Simulation summary

According to SevenNet-l3i5+D3(BJ) (machine-learned potential), Ba₂O₉SrTi₃ [Pmm2, #25] (-1.2% uniaxial deformation along [001]) has a volume of 12.6 Å³/atom.
According to PET-MAD-S 1.6+D3(BJ) (machine-learned potential), yellow indium(III) iodide (biaxially strained by -3% in the (001) plane) has a volume of 41.5 Å³/atom.
At the PBEsol level, AlCoFe₂ [P4/mmm, #123] shows a volume of 11.3 Å³/atom.
According to PET-OMat-S (machine-learned potential), Si₅Ta₃ [P4/mmm, #123] (at a pressure of 10 GPa) has a volume of 14.4 Å³/atom.
At the PBEsol level, BaHfO₆Ti₂ [R32, #155] (at a pressure of 9 GPa) shows a volume of 11.4 Å³/atom.
At the PBE level, Mg₂SSe [P-4m2, #115] (biaxially strained by -2% in the (001) plane) shows a volume of 25.1 Å³/atom.
According to PBE, TiCo2Al [P4/mmm] has a volume of 12.4 Å³/atom.
According to r2SCAN, NaBiHf2O6 [R3] has a volume of 13.4 Å³/atom.
At the RPBE level, Hg₃Mg₂Se₅ [Imm2, #44] shows a volume of 29.9 Å³/atom.
According to PBE, NbV2WSi8 [Pmmm] (at 8 GPa) has a volume of 13.0 Å³/atom.
At the LDA level, GeS₂Sn [Cm, #8] (biaxially strained by +0.75% in the (001) plane) shows a volume of 21.1 Å³/atom.
According to PET-OMAD-S (machine-learned potential), GeSc₂Se₂Te₂ [Imm2, #44] (-1% uniaxial deformation along [010]) has a volume of 25.3 Å³/atom.
According to PBE+U, CrF₇Tl₂Zn [Ima2, #46] has a volume of 16.2 Å³/atom.
According to LDA, 4H-SiC [P63mc] (started as P63mc) has a volume of 10.2 Å³/atom. In experiments on SiC (R3m), the volume is 10.33 Å³/atom (diffraction).
At the MACE-MPA-0 (machine-learned potential) level, AgAu₂Sn [F-43m, #216] shows a volume of 19.7 Å³/atom.
According to PBEsol, AgCrHfS₄ [P2/m, #10] (-0.8% uniaxial deformation along [100]) has a volume of 19.2 Å³/atom.
According to PBEsol, KLaHf2O6 [Amm2] has a volume of 13.6 Å³/atom.
At the PBEsol level, KPb2O6I [Fm-3m] shows a volume of 15.1 Å³/atom.
At the PBEsol level, Th2Co17 [R-3m] (+3% uniaxial strain along [11-20]) shows a volume of 12.5 Å³/atom.
At the PBE level, BaO₆Ru₂Sr [P4/mmm, #123] (biaxially strained by -4.5% in the (001) plane) shows a volume of 12.4 Å³/atom.
According to PET-OMat-S (machine-learned potential), C₄GeSn₅ [Imm2, #44] has a volume of 18.5 Å³/atom.
According to PBEsol, AlIn₂Sb₃ [C222, #21] has a volume of 32.7 Å³/atom.
According to PBEsol, MoP₄Ta₂W [Pmm2, #25] (+0.5% uniaxial deformation along [100]) has a volume of 14.9 Å³/atom.
At the PBE level, Ga₅Lu₃Ni [P-62m, #189] (+0.5% uniaxial deformation along [0001]) shows a volume of 18.6 Å³/atom.